First-principles data

formula & symmetry & functional & formation energy [eV per atom] & lab value \\
\hline
CsPO3 & C2221 & r2SCAN0 & -2.47 & CsPO3 (P21/c): formation enthalpy -1241 kJ/mol, or -2.573 eV/atom (298.15 K, National Bureau of Standards evaluation) \\